Calculated properties

compound & symmetry & theory & remark & result & experimental value \\
\hline
hexagonal Cr1 Pb2 & P6$_{2}$22, No. 180 & DFT-r2SCAN & not the ground state; without LO-TO splitting & top optical phonon 97 cm-1 & - \\
NaCl-type SnSe & - & DFT (LDA) & - & bulk modulus 64 GPa & SnSe (alpha-SnSe, GeS type, orthorhombic Pnma): bulk modulus 31.1 GPa (synchrotron powder XRD in DAC) \\